Relaxed structures from a DFT study of Pt on Ta's site in SrBi2Ta2O9 (Cmc21)

They can include metastable forms and reference structures, such as a clean host or a free molecule. Learned potentials proposed many of the starting structures, and made any amorphous part.

A periodic cell (16 Bi, 72 O, 1 Pt, 8 Sr and 15 Ta atoms, charge +1, net moment 2 μB), relaxed in DD-RSH-CAM with forces of up to 0.13 eV/Å left:
112
Lattice="0 0 -11.1166 0 11.1055 -5.5583 12.5713 -2.7764 0" pbc="T T T"
O 1.683 8.313 -15.462
O 10.551 8.362 -15.479
O 6.198 8.533 -15.121
O 8.684 4.519 -14.163
O 3.898 7.291 -14.159
O 0.005 6.698 -14.104
Ta 10.524 4.164 -14.022
Ta 2.061 6.931 -14.029
Sr 0.019 9.686 -14.028
Bi 5.029 4.018 -13.431
Bi 7.532 6.77 -13.398
Bi 5 9.531 -13.385
O 1.682 2.737 -12.665
O 10.539 2.724 -12.709
O 2.069 5.488 -12.711
O 10.894 5.513 -12.675
O 1.687 8.274 -12.675
O 10.563 8.295 -12.734
O 6.218 2.58 -12.372
O 6.351 5.375 -12.346
O 6.218 8.159 -12.339
O 8.701 1 -11.385
O 3.91 3.773 -11.402
O 8.684 6.58 -11.37
O 3.901 9.315 -11.37
Sr 0.015 1.362 -11.274
O 0.024 4.355 -11.288
Ta 2.059 9.718 -11.265
O 0.006 9.932 -11.332
Ta 10.518 1.369 -11.245
Ta 2.076 4.141 -11.239
Sr 0.014 6.913 -11.239
Ta 10.523 6.927 -11.245
Bi 5.126 1.641 -10.787
Bi 7.475 -1.192 -10.678
Bi 7.568 4.413 -10.604
Bi 5.011 7.17 -10.62
O 2.035 -0.02 -9.902
O 10.908 -0.022 -9.872
O 1.721 2.776 -9.865
O 10.521 2.786 -9.928
O 2.088 5.581 -9.935
O 10.896 5.569 -9.904
O 1.691 8.357 -9.905
O 10.513 8.356 -9.936
O 6.357 0.226 -9.6
O 6.216 2.982 -9.58
O 6.223 8.531 -9.566
O 6.35 5.757 -9.533
O 8.686 4.545 -8.594
O 0.011 6.724 -8.555
O 3.904 7.346 -8.569
Ta 10.401 -1.368 -8.469
O 8.616 -1.076 -8.538
O 0.08 1.132 -8.53
Pt 1.938 1.365 -8.485
O 3.754 1.622 -8.465
Sr 0.011 4.185 -8.463
Ta 10.517 4.177 -8.462
Ta 2.06 6.96 -8.465
Sr 0.014 9.73 -8.468
Bi 7.504 1.23 -7.855
Bi 4.978 9.502 -7.855
Bi 5.081 4.091 -7.834
Bi 7.557 6.802 -7.841
O 10.527 2.741 -7.164
O 2.058 5.525 -7.164
O 10.514 8.294 -7.157
O 2.074 -0.049 -7.143
O 10.883 -0.044 -7.133
O 1.62 2.734 -7.111
O 10.893 5.524 -7.112
O 1.682 8.306 -7.111
O 6.319 -0.162 -6.789
O 6.199 2.614 -6.819
O 6.345 5.42 -6.789
O 6.242 8.202 -6.78
O 8.675 1.031 -5.823
O 3.898 3.806 -5.849
O 0.001 4.374 -5.777
O 8.683 6.584 -5.808
O 3.891 9.332 -5.821
O 0.001 9.928 -5.773
Sr 0.006 1.371 -5.682
Ta 10.507 1.371 -5.693
Ta 2.058 4.128 -5.709
Sr 0.008 6.907 -5.693
Ta 10.522 6.927 -5.682
Ta 2.054 9.707 -5.671
Bi 7.527 -1.174 -5.088
Bi 5.021 1.617 -5.051
Bi 7.58 4.39 -5.024
Bi 5.005 7.16 -5.05
O 2.064 0.013 -4.359
O 10.514 2.792 -4.378
O 2.057 5.547 -4.378
O 10.888 0.013 -4.343
O 1.696 2.787 -4.338
O 10.896 5.564 -4.335
O 6.353 0.202 -4.007
O 6.239 2.98 -3.998
O 6.344 5.749 -3.991
O 8.673 -0.983 -3.013
O 0.002 1.163 -2.983
O 3.901 1.772 -3.027
Ta 10.515 -1.376 -2.908
Ta 2.069 1.394 -2.908
Sr 0.016 4.164 -2.915
Bi 7.577 1.154 -2.342
O 2.065 -0.033 -1.584
O 10.909 -0.036 -1.552
O 6.302 -0.125 -1.211

A periodic cell (16 Bi, 72 O, 1 Pt, 8 Sr and 15 Ta atoms, net moment 1 μB), relaxed in DD-RSH-CAM with forces of up to 0.10 eV/Å left:
112
Lattice="0 0 -11.1166 0 11.1055 -5.5583 12.5713 -2.7764 0" pbc="T T T"
O 1.676 8.326 -15.459
O 10.493 8.357 -15.501
O 6.212 8.525 -15.12
O 8.678 4.529 -14.16
O 3.894 7.308 -14.152
O 12.568 3.923 -14.107
Ta 10.519 4.169 -14.026
Ta 2.056 6.932 -14.036
Sr 0.013 9.723 -14.026
Bi 5.016 3.99 -13.424
Bi 7.542 6.744 -13.387
Bi 5.008 9.508 -13.397
O 1.663 2.745 -12.671
O 10.523 2.728 -12.724
O 2.066 5.503 -12.71
O 10.888 5.515 -12.675
O 1.673 8.284 -12.678
O 10.482 8.279 -12.722
O 6.211 2.575 -12.366
O 6.345 5.358 -12.344
O 6.216 8.144 -12.343
O 8.684 1.014 -11.386
O 3.892 3.764 -11.401
O 8.668 6.547 -11.359
O 3.89 9.315 -11.375
O 0.01 4.378 -11.305
O 12.553 7.15 -11.318
Ta 2.052 9.734 -11.29
Sr 0.009 1.369 -11.229
Ta 10.511 1.373 -11.247
Ta 2.059 4.142 -11.236
Sr 0.012 6.926 -11.24
Ta 10.507 6.928 -11.245
Bi 5.078 1.596 -10.761
Bi 7.518 -1.186 -10.64
Bi 7.536 4.38 -10.609
Bi 4.996 7.166 -10.616
O 2.069 -0.005 -9.907
O 10.886 0.011 -9.893
O 1.69 2.794 -9.876
O 10.508 2.802 -9.939
O 2.079 5.584 -9.935
O 10.883 5.566 -9.896
O 1.676 8.355 -9.904
O 10.498 8.353 -9.938
O 6.349 0.202 -9.586
O 6.192 2.954 -9.585
O 6.219 8.522 -9.565
O 6.327 5.736 -9.539
O 8.666 -1.024 -8.575
O 8.674 4.543 -8.581
O 0.002 6.713 -8.552
O 3.897 7.345 -8.58
O 12.546 -1.669 -8.533
Ta 10.484 -1.379 -8.468
Pt 1.929 1.391 -8.493
O 3.809 1.721 -8.463
Sr 0.008 4.178 -8.468
Ta 10.508 4.178 -8.466
Ta 2.05 6.978 -8.472
Sr 0.013 9.731 -8.477
Bi 7.53 1.194 -7.855
Bi 7.541 6.765 -7.854
Bi 5.053 4.023 -7.811
Bi 4.994 9.502 -7.838
O 10.513 2.735 -7.169
O 2.055 5.541 -7.155
O 10.509 8.288 -7.168
O 2.037 -0.036 -7.123
O 10.888 -0.034 -7.119
O 1.636 2.769 -7.109
O 10.9 5.52 -7.114
O 1.675 8.318 -7.115
O 6.326 -0.175 -6.793
O 6.223 2.601 -6.791
O 6.331 5.39 -6.789
O 6.232 8.168 -6.78
O 8.674 1.012 -5.82
O 12.565 1.618 -5.768
O 3.904 3.818 -5.82
O 8.678 6.559 -5.827
O 12.567 7.168 -5.759
O 3.889 9.335 -5.82
Sr 0.021 1.366 -5.724
Ta 10.509 1.372 -5.692
Ta 2.053 4.127 -5.724
Sr 0.015 6.917 -5.695
Ta 10.513 6.927 -5.69
Ta 2.053 9.727 -5.658
Bi 7.537 -1.179 -5.073
Bi 5.022 1.607 -5.061
Bi 5.011 7.151 -5.054
Bi 7.565 4.379 -5.036
O 2.057 0.01 -4.353
O 10.5 2.8 -4.384
O 2.05 5.558 -4.373
O 10.893 0.015 -4.343
O 1.686 2.789 -4.341
O 10.892 5.568 -4.339
O 6.347 0.197 -4.011
O 6.229 2.971 -3.997
O 6.343 5.744 -3.998
O 12.566 -1.618 -2.993
O 8.675 -0.996 -3.033
O 3.891 1.776 -3.027
Ta 10.518 -1.376 -2.911
Ta 2.056 1.397 -2.912
Sr 0.012 4.17 -2.92
Bi 7.565 1.168 -2.318
O 2.054 -0.024 -1.584
O 10.899 -0.035 -1.555
O 6.321 -0.148 -1.215

A periodic cell (16 Bi, 72 O, 1 Pt, 8 Sr and 15 Ta atoms, charge -1), relaxed in DD-RSH-CAM with forces of up to 0.13 eV/Å left:
112
Lattice="0 0 -11.1166 0 11.1055 -5.5583 12.5713 -2.7764 0" pbc="T T T"
O 1.677 8.338 -15.46
O 10.494 8.369 -15.509
O 6.206 8.513 -15.135
O 8.684 4.539 -14.151
O 0 6.7 -14.109
O 3.89 7.311 -14.15
Ta 10.512 4.179 -14.031
Ta 2.062 6.937 -14.038
Sr 0.022 9.733 -14.027
Bi 5.009 3.933 -13.4
Bi 7.536 6.722 -13.406
Bi 5.006 9.512 -13.402
O 10.517 2.729 -12.73
O 1.669 2.758 -12.673
O 2.059 5.52 -12.703
O 10.906 5.516 -12.674
O 1.675 8.301 -12.684
O 10.474 8.279 -12.73
O 6.215 8.132 -12.353
O 6.212 2.591 -12.348
O 6.342 5.352 -12.344
O 8.679 1.017 -11.362
O 3.89 3.783 -11.365
O 8.682 6.529 -11.372
O 3.898 9.317 -11.369
O 0.005 4.391 -11.309
Ta 10.508 6.929 -11.253
O 12.562 7.172 -11.338
Ta 2.066 9.753 -11.306
Sr 0.015 1.377 -11.226
Ta 10.509 1.379 -11.248
Ta 2.056 4.151 -11.231
Sr 0.02 6.937 -11.245
Bi 7.506 -1.183 -10.641
Bi 7.495 4.343 -10.637
Bi 5.009 7.16 -10.634
Bi 4.885 1.58 -10.497
O 2.117 0.018 -9.917
O 10.9 0.023 -9.892
O 1.696 2.802 -9.888
O 10.511 2.811 -9.947
O 2.065 5.591 -9.928
O 10.902 5.577 -9.893
O 1.678 8.367 -9.908
O 10.508 8.359 -9.95
O 6.339 5.741 -9.578
O 6.22 8.518 -9.571
O 6.305 0.17 -9.546
O 6.178 2.944 -9.541
O 8.68 -0.998 -8.574
O 8.681 4.542 -8.586
O 0.002 6.711 -8.55
O 3.895 7.337 -8.592
O 12.552 -1.671 -8.519
Ta 10.498 -1.375 -8.469
Pt 1.969 1.417 -8.502
O 3.913 1.803 -8.534
Sr 0.014 4.178 -8.466
Ta 10.511 4.183 -8.472
Ta 2.058 6.989 -8.476
Sr 0.021 9.739 -8.481
Bi 7.512 1.181 -7.857
Bi 7.522 6.703 -7.854
Bi 4.938 3.897 -7.848
Bi 5.016 9.505 -7.848
O 10.513 2.735 -7.174
O 10.519 8.285 -7.173
O 2.094 -0.016 -7.126
O 10.894 -0.031 -7.114
O 1.654 2.793 -7.123
O 10.91 5.522 -7.114
O 2.064 5.557 -7.145
O 1.675 8.334 -7.118
O 6.336 -0.194 -6.78
O 6.204 2.581 -6.781
O 6.332 5.353 -6.774
O 6.211 8.131 -6.785
O 8.677 1.012 -5.817
O 12.567 1.627 -5.772
O 3.889 3.771 -5.798
O 8.689 6.551 -5.816
O 3.894 9.341 -5.823
Sr 0.032 1.375 -5.734
Ta 10.506 1.377 -5.694
Ta 2.048 4.13 -5.725
Sr 0.02 6.927 -5.695
Ta 10.513 6.932 -5.691
Ta 2.066 9.739 -5.659
O 0.004 9.962 -5.746
Bi 7.544 -1.177 -5.056
Bi 5.013 1.583 -5.083
Bi 7.518 4.362 -5.091
Bi 5.023 7.133 -5.083
O 2.052 0.02 -4.353
O 10.509 2.81 -4.39
O 2.056 5.562 -4.371
O 10.905 0.025 -4.343
O 1.665 2.796 -4.338
O 10.905 5.58 -4.335
O 6.344 0.196 -4.005
O 6.209 2.959 -4.022
O 6.35 5.745 -4.012
O 12.569 -1.619 -2.994
O 8.691 -1.016 -3.048
O 3.886 1.769 -3.033
Ta 10.519 -1.376 -2.915
Ta 2.053 1.402 -2.916
Sr 0.008 4.181 -2.915
Bi 7.514 1.21 -2.271
O 2.051 -0.01 -1.579
O 10.903 -0.035 -1.55
O 6.365 -0.223 -1.24

A periodic cell (16 Bi, 72 O, 1 Pt, 8 Sr and 15 Ta atoms, charge -2, net moment 1 μB), relaxed in DD-RSH-CAM with forces of up to 0.13 eV/Å left:
112
Lattice="0 0 -11.1166 0 11.1055 -5.5583 12.5713 -2.7764 0" pbc="T T T"
O 1.671 8.334 -15.46
O 10.325 8.376 -15.538
O 6.217 8.507 -15.141
O 12.563 3.928 -14.117
O 8.686 4.555 -14.119
O 3.887 7.311 -14.138
Ta 10.507 4.182 -14.025
Ta 2.064 6.929 -14.04
Sr 0.04 9.726 -14.021
Bi 5.027 3.94 -13.406
Bi 7.549 6.72 -13.425
Bi 5.009 9.5 -13.402
O 10.522 2.726 -12.739
O 1.675 2.753 -12.665
O 2.033 5.516 -12.711
O 10.906 5.516 -12.661
O 1.664 8.286 -12.673
O 10.366 8.268 -12.723
O 6.242 2.615 -12.359
O 6.345 5.365 -12.354
O 6.218 8.131 -12.354
O 8.664 1.032 -11.38
O 3.906 3.831 -11.371
O 8.678 6.531 -11.363
O 12.544 7.189 -11.358
O 3.896 9.302 -11.368
O 12.564 1.602 -11.296
Ta 2.064 9.737 -11.301
Sr 0.021 1.399 -11.181
Ta 10.499 1.38 -11.234
Ta 2.07 4.143 -11.222
Sr 0.016 6.921 -11.243
Ta 10.505 6.926 -11.243
Bi 7.552 4.369 -10.657
Bi 7.541 -1.19 -10.619
Bi 5.025 7.144 -10.629
Bi 4.944 1.592 -10.468
O 10.486 2.833 -9.962
O 10.517 8.364 -9.952
O 2.159 -0.013 -9.919
O 10.839 0.047 -9.882
O 1.735 2.818 -9.888
O 2.057 5.598 -9.936
O 10.907 5.582 -9.882
O 1.64 8.358 -9.894
O 6.322 0.174 -9.564
O 6.28 2.978 -9.577
O 6.372 5.753 -9.594
O 6.212 8.529 -9.572
O 12.345 -1.724 -8.607
O 8.598 -0.953 -8.605
O 12.559 3.901 -8.556
O 8.691 4.569 -8.578
O 3.88 7.337 -8.598
Pt 2.012 1.396 -8.486
O 4.194 1.858 -8.503
Sr 0.014 4.146 -8.462
Ta 10.52 4.182 -8.458
Ta 2.049 6.987 -8.475
Sr 0.017 9.749 -8.468
Ta 10.46 -1.4 -8.444
Bi 7.544 1.157 -7.86
Bi 4.957 3.844 -7.893
Bi 7.544 6.704 -7.861
Bi 5.021 9.53 -7.845
O 10.492 2.72 -7.179
O 10.521 8.268 -7.188
O 2.092 -0.053 -7.103
O 10.86 -0.047 -7.098
O 1.638 2.788 -7.09
O 10.93 5.51 -7.106
O 2.048 5.552 -7.143
O 1.641 8.321 -7.117
O 6.326 -0.181 -6.782
O 6.362 5.387 -6.751
O 6.206 8.131 -6.8
O 6.276 2.634 -6.741
O 8.674 0.998 -5.803
O 12.547 1.625 -5.767
O 3.885 3.768 -5.81
O 8.693 6.518 -5.849
O 3.892 9.324 -5.837
Sr 0.037 1.38 -5.722
Ta 10.502 1.378 -5.685
Ta 2.055 4.12 -5.733
Sr 0.02 6.918 -5.681
Ta 10.503 6.942 -5.677
O 12.558 7.216 -5.707
Ta 2.072 9.737 -5.656
Bi 7.545 -1.18 -5.06
Bi 5.033 1.597 -5.11
Bi 7.514 4.352 -5.139
Bi 5.05 7.124 -5.112
O 10.489 2.822 -4.394
O 2.045 5.566 -4.369
O 2.038 0.01 -4.346
O 10.901 0.033 -4.328
O 1.662 2.799 -4.327
O 10.899 5.593 -4.324
O 6.345 0.198 -4.024
O 6.207 2.966 -4.023
O 6.359 5.737 -4.017
O 8.692 -1.034 -3.058
O 12.566 -1.613 -2.996
O 3.885 1.757 -3.042
Ta 10.522 -1.377 -2.908
Ta 2.058 1.4 -2.912
Sr 0.014 4.18 -2.902
Bi 7.512 1.216 -2.273
O 2.037 -0.02 -1.583
O 10.892 -0.043 -1.54
O 6.362 -0.208 -1.253

A periodic cell (16 Bi, 72 O, 1 Pt, 8 Sr and 15 Ta atoms, charge -3), relaxed in DD-RSH-CAM:
112
Lattice="0 0 -11.1166 0 11.1055 -5.5583 12.5713 -2.7764 0" pbc="T T T"
O 10.179 8.34 -15.558
O 1.664 8.338 -15.464
O 6.248 8.449 -15.169
O 12.565 3.945 -14.126
O 3.876 7.32 -14.135
Ta 10.498 4.191 -14.021
O 8.685 4.549 -14.049
Ta 2.047 6.926 -14.044
Sr 0.039 9.74 -14.042
Bi 7.52 6.713 -13.478
Bi 5.014 3.952 -13.369
Bi 4.944 9.445 -13.375
O 10.566 2.746 -12.727
O 1.698 2.757 -12.664
O 2.009 5.523 -12.714
O 10.917 5.54 -12.665
O 1.646 8.291 -12.675
O 10.301 8.297 -12.679
O 6.364 5.335 -12.373
O 6.187 8.077 -12.384
O 6.169 2.556 -12.313
O 8.667 1.047 -11.422
O 3.914 3.908 -11.364
O 12.549 7.224 -11.378
O 3.874 9.263 -11.396
O 12.567 1.579 -11.265
O 8.674 6.547 -11.344
Ta 2.041 9.753 -11.319
Ta 10.487 1.381 -11.23
Ta 2.071 4.15 -11.207
Sr 0.006 6.909 -11.246
Ta 10.495 6.933 -11.244
Sr 0.022 1.414 -11.138
Bi 7.593 -1.285 -10.663
Bi 7.617 4.404 -10.683
Bi 5.019 7.123 -10.625
Bi 4.99 1.613 -10.418
O 10.473 2.844 -9.964
O 2.189 -0.017 -9.927
O 10.786 0.069 -9.872
O 1.81 2.821 -9.88
O 2.035 5.613 -9.939
O 10.918 5.584 -9.891
O 1.621 8.365 -9.891
O 10.537 8.358 -9.934
O 6.352 0.117 -9.746
O 6.34 3.066 -9.633
O 6.402 5.778 -9.619
O 6.192 8.542 -9.603
O 12.17 -1.801 -8.728
O 8.512 -1.027 -8.698
O 12.546 3.879 -8.557
O 8.695 4.611 -8.581
O 3.868 7.305 -8.609
Pt 2.099 1.393 -8.494
Sr 0.019 4.123 -8.461
Ta 10.519 4.184 -8.452
Ta 2.031 7.001 -8.48
Sr 0 9.762 -8.464
Ta 10.383 -1.393 -8.424
O 5.002 1.628 -8.214
Bi 7.165 1.201 -7.95
Bi 7.564 6.736 -7.901
Bi 5.019 9.541 -7.882
Bi 5.033 3.861 -7.78
O 10.472 2.731 -7.161
O 10.542 8.282 -7.19
O 2.135 -0.059 -7.113
O 10.83 -0.039 -7.096
O 1.716 2.79 -7.096
O 10.947 5.509 -7.118
O 2.044 5.56 -7.145
O 1.62 8.324 -7.121
O 6.353 5.415 -6.791
O 6.182 8.122 -6.831
O 6.268 -0.268 -6.724
O 6.394 2.837 -6.511
O 8.682 6.508 -5.927
O 3.881 9.309 -5.855
O 12.562 1.609 -5.778
O 3.909 3.83 -5.787
O 8.659 0.986 -5.676
Sr 0.046 1.405 -5.742
Ta 10.447 1.377 -5.683
Ta 2.041 4.127 -5.748
Sr 0.003 6.914 -5.679
Ta 10.481 6.96 -5.677
O 12.541 7.235 -5.682
Ta 2.07 9.746 -5.649
Bi 7.491 4.315 -5.154
Bi 7.542 -1.149 -5.102
Bi 5.036 7.129 -5.145
Bi 5.025 1.612 -5.022
O 2.049 0.012 -4.354
O 10.499 2.823 -4.382
O 2.038 5.575 -4.37
O 10.926 0.03 -4.33
O 1.682 2.803 -4.329
O 10.871 5.59 -4.332
O 6.324 0.185 -4.022
O 6.326 5.721 -4.034
O 6.241 2.947 -3.915
O 8.701 -1.03 -3.051
O 3.889 1.73 -3.058
O 0.016 1.174 -3.007
Ta 10.52 -1.36 -2.912
Ta 2.038 1.4 -2.911
Sr 0.011 4.191 -2.909
Bi 7.488 1.228 -2.278
O 2.03 -0.024 -1.591
O 10.91 -0.035 -1.541
O 6.338 -0.217 -1.315

A periodic cell (16 Bi, 72 O, 1 Pt, 8 Sr and 15 Ta atoms, charge +3), relaxed in DD-RSH-CAM with forces of up to 0.11 eV/Å left:
112
Lattice="0 0 -11.1166 0 11.1055 -5.5583 12.5713 -2.7764 0" pbc="T T T"
O 1.714 8.345 -15.433
O 10.706 8.357 -15.402
O 6.175 8.51 -15.161
O 3.9 7.273 -14.17
O 12.559 3.941 -14.075
O 8.649 4.461 -14.131
Sr 12.491 6.713 -14.052
Ta 10.476 4.114 -13.999
Ta 2.07 6.913 -14.047
Bi 5.029 4.02 -13.473
Bi 7.455 6.781 -13.447
Bi 4.955 9.541 -13.427
O 10.538 2.69 -12.686
O 2.136 5.468 -12.71
O 10.818 5.48 -12.656
O 1.682 8.251 -12.65
O 10.49 8.295 -12.723
O 6.175 8.176 -12.353
O 6.1 2.484 -12.312
O 6.317 5.372 -12.337
O 3.81 9.551 -11.502
O 8.676 0.984 -11.366
O 12.563 7.135 -11.372
Sr 0.004 1.358 -11.331
O 3.907 3.559 -11.313
Ta 2.017 4.161 -11.25
O 0.06 4.353 -11.303
O 8.655 6.609 -11.331
Ta 10.499 6.943 -11.251
Ta 10.466 1.328 -11.224
Sr 12.532 4.11 -11.244
Ta 1.975 9.613 -11.178
Bi 7.301 -1.195 -10.844
Bi 5.156 1.988 -10.571
Bi 7.723 4.55 -10.599
Bi 5.051 7.096 -10.612
O 2.24 0.09 -10.014
O 10.926 -0.069 -9.853
O 1.587 2.795 -9.905
O 10.536 2.766 -9.914
O 2.122 5.559 -9.933
O 10.905 5.567 -9.908
O 1.706 8.332 -9.872
O 10.521 8.344 -9.911
O 6.09 0.31 -9.837
O 6.427 5.854 -9.56
O 6.162 8.58 -9.615
O 6.365 3.156 -9.487
O 4.006 2.048 -8.903
Pt 2.176 1.484 -8.616
O 8.726 4.593 -8.591
O 0.029 6.716 -8.561
O 3.923 7.301 -8.561
Ta 10.266 -1.377 -8.468
O 8.517 -1.076 -8.522
Sr 0.015 4.185 -8.459
Ta 10.552 4.182 -8.46
Ta 2.08 6.925 -8.406
Sr 12.569 6.96 -8.417
Bi 4.899 9.481 -7.907
O 0.659 0.563 -7.826
Bi 7.519 1.281 -7.778
Bi 5.079 4.131 -7.75
Bi 7.599 6.851 -7.783
O 1.855 0.028 -7.286
O 10.948 -0.113 -7.175
O 10.557 2.744 -7.162
O 1.841 2.802 -7.168
O 2.066 5.534 -7.122
O 10.905 5.539 -7.088
O 1.694 8.293 -7.11
O 10.532 8.306 -7.119
O 6.297 -0.16 -6.843
O 6.241 8.243 -6.784
O 6.259 2.677 -6.732
O 6.398 5.48 -6.739
O 8.697 1.037 -5.951
O 3.903 9.26 -5.856
O 12.566 1.545 -5.805
Ta 10.549 1.366 -5.707
O 3.963 3.893 -5.74
Ta 2.098 4.083 -5.719
O 8.692 6.679 -5.746
Sr 0.031 6.898 -5.672
Ta 10.535 6.92 -5.659
Ta 2.087 9.735 -5.656
O 0.045 9.924 -5.725
Sr 12.547 -1.392 -5.591
Bi 7.477 -1.225 -5.167
Bi 4.952 7.149 -5.08
Bi 4.996 1.61 -5.045
Bi 7.545 4.372 -4.998
O 1.978 0.02 -4.412
O 10.517 2.745 -4.371
O 1.7 2.777 -4.352
O 2.004 5.553 -4.369
O 10.846 0.002 -4.349
O 10.841 5.517 -4.341
O 6.391 0.239 -4.105
O 6.22 2.972 -3.93
O 6.279 5.707 -3.94
O 3.9 1.713 -3.078
O 12.555 -1.593 -2.965
O 8.659 -0.965 -3.002
Ta 10.495 -1.38 -2.896
Ta 2.068 1.383 -2.911
Sr 0.012 4.156 -2.926
Bi 7.572 1.074 -2.41
O 2.061 -0.073 -1.638
O 1.701 2.73 -1.576
O 10.898 -0.031 -1.539
O 6.293 -0.215 -1.387

A periodic cell (16 Bi, 72 O, 8 Sr and 16 Ta atoms), relaxed in HSE06 with forces of up to 0.11 eV/Å left:
112
Lattice="0 0 -11.1166 0 11.1055 -5.5583 12.5713 -2.7764 0" pbc="T T T"
O 10.466 8.387 -15.499
O 1.687 8.379 -15.42
O 6.256 8.475 -15.112
O 12.569 3.935 -14.105
O 8.644 4.548 -14.105
O 3.914 7.306 -14.135
Ta 10.48 4.186 -14.011
Ta 2.07 6.959 -14.01
Sr 12.566 6.959 -14.001
Bi 5.006 3.977 -13.432
Bi 7.532 6.741 -13.45
Bi 5.02 9.54 -13.432
O 10.496 2.728 -12.724
O 2.079 5.487 -12.746
O 10.491 8.28 -12.724
O 1.679 2.733 -12.637
O 10.888 5.52 -12.643
O 1.682 8.282 -12.635
O 6.249 2.632 -12.327
O 6.295 5.417 -12.323
O 6.249 8.182 -12.328
O 8.653 1.024 -11.351
O 3.914 3.803 -11.369
O 3.914 9.356 -11.365
O 0.01 4.412 -11.304
O 8.651 6.579 -11.35
O 0.004 9.962 -11.304
Sr 12.569 -1.393 -11.219
Ta 10.486 1.383 -11.234
Ta 2.072 4.166 -11.228
Sr 12.566 4.159 -11.217
Ta 10.484 6.936 -11.233
Ta 2.071 9.717 -11.231
Bi 7.524 -1.211 -10.674
Bi 5.044 1.557 -10.69
Bi 7.533 4.343 -10.659
Bi 5.037 7.118 -10.68
O 2.101 0.072 -9.958
O 2.099 5.629 -9.957
O 10.885 0.04 -9.87
O 1.696 2.827 -9.858
O 10.486 2.83 -9.942
O 10.882 5.594 -9.867
O 1.691 8.376 -9.861
O 10.478 8.388 -9.941
O 6.304 0.142 -9.556
O 6.263 2.905 -9.557
O 6.303 5.689 -9.553
O 6.258 8.463 -9.551
O 8.652 -0.996 -8.563
O 8.649 4.53 -8.578
O 12.569 -1.628 -8.549
Ta 10.493 -1.367 -8.455
Ta 2.083 1.407 -8.451
O 3.919 1.772 -8.537
O 12.567 3.929 -8.535
Ta 10.49 4.183 -8.454
O 3.917 7.341 -8.542
Sr 12.569 1.407 -8.442
Ta 2.081 6.963 -8.448
Sr 12.567 6.959 -8.441
Bi 7.546 1.188 -7.898
Bi 5.017 3.957 -7.889
Bi 7.529 6.758 -7.884
Bi 5.012 9.514 -7.888
O 2.078 -0.068 -7.183
O 10.477 2.724 -7.165
O 2.089 5.484 -7.188
O 10.49 8.281 -7.167
O 10.891 -0.032 -7.087
O 1.667 2.731 -7.079
O 10.877 5.52 -7.086
O 1.672 8.285 -7.077
O 6.312 -0.15 -6.776
O 6.265 2.636 -6.766
O 6.303 5.409 -6.769
O 6.264 8.197 -6.769
O 8.654 1.001 -5.793
O 12.568 1.643 -5.751
O 3.911 3.782 -5.797
O 8.644 6.59 -5.798
O 3.911 9.342 -5.804
Sr 12.566 -1.398 -5.663
Ta 10.489 1.384 -5.674
Ta 2.072 4.158 -5.676
Sr 12.563 4.164 -5.659
Ta 10.481 6.94 -5.674
O 12.567 7.191 -5.743
Ta 2.075 9.717 -5.673
Bi 7.539 -1.206 -5.103
Bi 5.024 1.581 -5.109
Bi 7.511 4.341 -5.122
Bi 5.016 7.127 -5.095
O 2.095 0.067 -4.398
O 10.467 2.831 -4.381
O 2.086 5.618 -4.403
O 10.89 0.04 -4.309
O 1.68 2.822 -4.304
O 10.869 5.592 -4.31
O 6.309 0.14 -3.993
O 6.259 2.917 -3.999
O 6.303 5.698 -3.996
O 12.57 -1.626 -2.977
O 8.653 -0.999 -2.994
O 3.913 1.774 -3.005
Ta 10.493 -1.367 -2.895
Ta 2.072 1.409 -2.892
Sr 12.569 1.413 -2.884
Bi 7.532 1.194 -2.334
O 2.082 -0.066 -1.627
O 10.893 -0.029 -1.528
O 6.287 -0.124 -1.197
